formula  symmetry  system  theory  remark  result  experimental value
CaLiMg2  P4/mmm  (001)-plane biaxial strain: +1.2%  PBE  without LO-TO splitting  highest phonon wavenumber at q = 0 (without LO–TO splitting) 285 1/cm  -
anatase HfO2  -  -  PBEsol  doubtful: it includes the strain energy of another functional's geometry  E_f -3.64 eV per atom  HfO2 (phase not stated): formation enthalpy -271 kcal/mol, or -3.92 eV/atom (298 K)
NaLi2F3  Immm  -  SevenNet-l3i5 (machine-learned potential)  -  Voigt–Reuss–Hill shear modulus 32.47 GPa; Hill Young's modulus EH 81.21 GPa  -
BiLi2O6V  R3  -  PBEsol  -  a 5.209 Å; c-axis lattice parameter 14.06 Å; crystal density 5.575 g cm⁻³; mean nearest-neighbour (NN) spacing 1.923 Å; shortest center-to-vertex distance in the Bi coordination polyhedron 2.056 Å; maximum first-shell Bi–neighbour separation r_max 2.222 Å  -
CPbSnV  P3m1  -  LDA  -  E_f 0.83 eV per atom  -
ordered YSc0.5In0.5N2  C2/m  -  PW91  -  mh* (harmonic average over directions) 0.654 m_0  -
monoclinic O2Zr  P2_1/c  -  HSE06@PBE  -  calculated minimum direct band gap 5.637 eV  smallest direct gap 5.3 eV (monoclinic, electron energy loss spectroscopy)
AgCu5Pt2  Cmmm  (010)-plane biaxial strain: +1.5%  PBE  -  strain energy 2.394 meV atom⁻¹; half-trace of the in-plane stress tensor (compression negative) 1.779 GPa  -
AlGaInO6Sc  Cm  -  PBEsol  -  a 12.85 Å; b-axis lattice constant 3.169 Å; c-axis lattice parameter 5.927 Å; crystal density 4.957 g cm⁻³; mean nearest-neighbour (NN) spacing 1.867 Å; angle β between the conventional lattice vectors a and c 101.9 °  -
AsNa3Se4  P-42_1c  at 3 GPa  LDA  -  a 6.950 Å; c-axis lattice parameter 6.949 Å; crystal density 4.549 g cm⁻³; mean nearest-neighbour (NN) spacing 2.530 Å; average distance from the Se site to its first coordination shell 2.334 Å  -
Ba3SrNb2O9  P-3m1  -2% uniaxial strain along [0001]  PET-MAD-S 1.6 (machine-learned potential)  -  strain energy 1.376 meV atom⁻¹; uniaxial stress (tension positive) -1.414 GPa  -
cubic O3SrTi  Pm-3m  ε_biax = +1.6% in the (001) plane, all other strains zero  PBEsol  -  strain energy 7.820 meV atom⁻¹; half-trace of the in-plane stress tensor (compression negative) 6.643 GPa  -
β-MoTe2  -  uniaxial strain ε = +0.5% along [010]  rev-vdW-DF2  -  volume per atom 25.5 A^3/atom  unstrained MoTe2 (P63/mmc): volume 24.96 Å³/atom (diffraction)
In4As3N  P-43m  -  LAK  -  volume per atom 25.9 A^3/atom  -
3R-CuInO2  -  (0001)-plane biaxial strain: +1.5%  PET-OMAD-S (machine-learned potential)  -  strain energy 3.601 meV atom⁻¹; half-trace of the in-plane stress tensor (compression negative) 2.749 GPa  -
Nb2CSi  Pmmn  at 4 GPa  MS2  -  density of states within about 0.2 eV of the Fermi energy 0.512 states/eV per atom  -